First-principles data

hexagonal FeTe [P63/mmc], +1% uniaxial strain along [0001]; PBE; computed band gap Eg 0.0 eV
intermetallic TaAlCo6 [P-6m2, No. 187]; MACE-MPA-0 (machine-learned potential); min. optical phonon freq. at Γ (imag. as negative) 76.30 cm⁻¹
TiTaSi2 [Pmm2]; PET-MAD-S 1.6 (machine-learned potential); B0 146 GPa
strontium scandium hafnium oxide (SrSc2HfO6) [Imm2, No. 44], at p = 16 GPa; PBEsol; unit cell dimension a 5.545 Å; unit-cell parameter b 7.639 Å; c-axis lattice parameter 5.391 Å; ρ 6.575 g/cm3; average nearest-neighbor distance 2.018 Å; minimum distance from Sc to its nearest neighbors 1.958 Å
MoTeSe [P3m1, No. 156]; LDA (remark: doubtful: it includes the strain energy of another functional's geometry); heat of formation -0.3 eV per atom
zinc indium aluminum oxide (Zn3InAlO6) [R3m, No. 160]; RPBE (remark: doubtful: it includes the strain energy of another functional's geometry); heat of formation -1.8 eV per atom
TlInSSe [P4/mmm, No. 123]; PBE; DOS near EF (about ±0.2 eV) 0.503 states/eV per atom; Fermi velocity averaged over the Fermi surface 7.145 10⁵ m/s
ruthenium tungsten oxide (RuWO5) [Amm2, No. 38]; PBEsol; DOS near EF (about ±0.2 eV) 0.244 states/eV per atom
intermetallic Mn4HgPb [P-6m2, No. 187], (10-10) biaxial strain, ε = -2.4%; LDA; computed band gap Eg 0.0 eV
indium bromide (InBr) [Cmcm, No. 63]; PBE; min. optical phonon freq. at Γ (imag. as negative) 17.15 cm⁻¹
hexagonal close-packed Rh; PBE; DOS near EF (about ±0.2 eV) 1.750 states/eV per atom; Fermi velocity averaged over the Fermi surface 3.874 10⁵ m/s
intermetallic AgNiAl [R3m, No. 160]; EAM (force field) (remark: doubtful: it relaxed to a cell whose proportions differ from the given one's by over 8%); volume 15 Å³ per atom
copper cobalt indium oxide (CuCo2InO4) [C2/m, No. 12]; PBEsol; DOS near EF (about ±0.2 eV) 0.425 states/eV per atom
SnGeTe2 [R-3m], +2% uniaxial strain along [11-20], other dimensions held; PBEsol; strain energy Es 3.240 meV atom⁻¹; uniaxial stress σ (positive in tension) 1.867 GPa
α-Li2O, (001) biaxial strain, ε = +1.2%; rigid-ion Morse (force field); strain energy Es 1.233 meV atom⁻¹; average in-plane stress (tensile positive) 1.985 GPa
Ga2SbB3As6 [P3m1]; PBE+D2; DOS near EF (about ±0.4 eV) 0.404 states/eV per atom
niobium tungsten molybdenum selenide (Nb2WMoSe8) [Imm2, No. 44], (010) biaxial strain, ε = -3%; PBE+D3(BJ); unit cell dimension a 3.249 Å; unit-cell parameter b 25.56 Å; c-axis lattice parameter 5.627 Å; ρ 7.800 g/cm3; average nearest-neighbor distance 2.544 Å; minimum distance from Nb to its nearest neighbors 2.563 Å
sodium lithium cobalt oxide (NaLiCo2O4) [Pmm2, No. 25], uniaxial strain ∥ [001]: -0.8%; PBEsol; unit cell dimension a 2.846 Å; unit-cell parameter b 3.888 Å; c-axis lattice parameter 6.786 Å; ρ 4.683 g/cm3; average nearest-neighbor distance 1.932 Å; minimum distance from Na to its nearest neighbors 2.144 Å
MnFe7B4 [Cmm2]; revTPSS; volume 9 Å³ per atom
InGe2SbS5, free-standing 2D crystal; AM05 (remark: doubtful); E_vac − E_VBM 5.5 eV
TaWGe2Si2 [C2, No. 5]; PET-OMat-S (machine-learned potential); heat of formation -0.2 eV per atom
Pb2CuTeO6 [I4/m, No. 87]; PBEsol; ρ 9.042 g/cm3; average nearest-neighbor distance 2.093 Å; unit cell dimension a 5.386 Å; c-axis lattice parameter 8.882 Å; Pb-site bond length averaged over the 8 nearest neighbours 2.683 Å
PbMgSSe [Pmm2, No. 25]; PBE; B0 37 GPa
tungsten molybdenum oxide (W3MoO12) [Pmm2, No. 25], (100) biaxial strain, ε = +1.5%; PBEsol; strain energy Es 4.149 meV atom⁻¹; average in-plane stress (tensile positive) 3.346 GPa
bismuth titanium tungsten oxide (Bi2TiWO8) [C2, No. 5], uniaxial strain ∥ [010]: +1.2%; PET-OMat-S+D3(BJ) (machine-learned potential); volume 13 Å³ per atom
GaBP2 [R3m, No. 160]; WC; average electron effective mass 0.32 m0
zirconium titanium oxide (ZrTiO4) [I-4m2, No. 119], +4.5% biaxial strain parallel to (001), zero out-of-plane strain; PBE (remark: without LO-TO splitting); highest-frequency Γ mode without LO–TO splitting 524 cm⁻¹ [experimental value: unstrained ZrTiO4 (alloy, Pbcn): highest zone-centre phonon 799 cm⁻¹ (Raman spectroscopy)]
indium gallium oxide (InGaO3) [R3c, No. 161], (11-20) biaxial strain, ε = +0.8%; PET-MAD-S 1.6 (machine-learned potential); volume 11 Å³ per atom [experimental value: unstrained InGaO3 (P63/mmc): volume 11.42 Å³/atom (diffraction)]
calcium niobium oxide (Ca4Nb2O9) [P-3m1, No. 164]; PBE; average electron effective mass 0.88 m0
VNbO4 [I-4m2], spins ferromagnetic; MS2; magnetic moment 0.3 Bohr magnetons per atom
InSbSeTe2, free-standing 2D crystal, +6% in-plane biaxial strain; PBE (remark: doubtful); conduction band minimum below the vacuum level 5.3 eV
Ga6AlP3As4 [R3m, No. 160], uniaxial strain ∥ [11-20]: -3%; PBEsol; volume 21 Å³ per atom